Calculated properties

[PET-MAD-S 1.6 (machine-learned potential)] tetragonal MgAu7Al2 [I4/mmm, #139]: softest optical mode frequency at q = 0 (negative if unstable) = 40.10 cm⁻¹
[DFT-PBEsol] orthorhombic Cd4HgSeTe4 [Imm2, #44]: Debye temperature from elastic constants = 157.3 K
[DFT-PBEsol] CrMn2Al [P4/mmm], neutral Cr vacancy, 32-atom cell (remark: doubtful): density of states within about 0.4 eV of the Fermi energy = 0.884 states/eV per atom, spin polarization near the Fermi level = -45.60 %, net spin magnetization integrated over the cell = 12.64 μB, largest atomic spin magnetic moment = 1.593 μB
[DFT-HSE06] Y3ZnGa2, slab model of the (110) surface, about 10 Å thick: theoretical bandgap energy = 0.00 eV
[DFT-r2SCAN] stannite Cu2HgSnSe4 [I-42m, #121], Ta atom occupying a Sn lattice site (TaSn), 1 in 4: theoretical occupied-unoccupied gap = 0.000 eV
[DFT-HSE06] cubic MgY2Ag [Fm-3m, #225], neutral Ag self-interstitial (Ag_i), 32-atom cell: density of states within about 0.4 eV of the Fermi energy = 0.680 states/eV per atom
[HSE06+D3] rhombohedral WSTe [R3m, #160], isolated sheet, 2 layers: mean nearest-neighbour distance = 2.507 Å, thickness t measured between outermost atomic centres = 9.874 Å, average interlayer distance d = 6.372 Å
[vdW-DF2] Hf6Zn4InPb [I4/mmm]: cell volume per atom = 21.0 A^3/atom
[DFT-r2SCAN] monoclinic Ba2PtZn2 [C2/m, #12], Ni atom occupying a Pt lattice site (NiPt), 1 in 6: density of states within about 0.4 eV of the Fermi energy = 0.636 states/eV per atom
[DFT-HSE06] Rb2BaO2 [C2/m], F substituting for O, 1 in 14 (remark: doubtful: the run may have ended in a false, metastable or unconverged electronic or spin state): theoretical occupied-unoccupied gap = 0.000 eV, net spin magnetization integrated over the cell = 0.000 μB, largest atomic spin magnetic moment = 0.000 μB
[DFT-r2SCAN] CsCl-type SmTl: Fermi velocity averaged over the Fermi surface = 1.025 10⁵ m/s, largest atomic spin magnetic moment = 5.426 μB
[DFT-HSE06] triclinic Nb3WO6 [P1, #1] (remark: doubtful: the cell's symmetry or starting geometry may have kept it from a lower structure): density of states within about 0.4 eV of the Fermi energy = 0.474 states/eV per atom
[GW (G0W0@r2SCAN)] Pb7SnSe8 [P-1]: theoretical widest DOS gap near the Fermi level E_F = 0.527 eV, theoretical occupied-unoccupied gap = 0.527 eV
[DFT-r2SCAN] rhombohedral K2SrCr2O8 [R-3m, #166]: effective mass of electrons = 3.04 m0
[DFT-r2SCAN] wolframite-type GaTaO4 [P2/c, #13], Re atom occupying a Ta lattice site (ReTa), 1 in 4 (remark: doubtful): theoretical widest DOS gap near the Fermi level E_F = 1.788 eV [measured: undoped GaTaO4 (P2/c): band gap = 4.61 eV (powder, diffuse reflectance)]
[BEEF-vdW] monoclinic PtPd5 [C2/m, #12], neutral missing Pd atom (VPd) (site 3 of 3), 36-atom cell, Pt-rich (remark: doubtful: it includes the strain energy of another functional's geometry): ΔE_f = 0.95 eV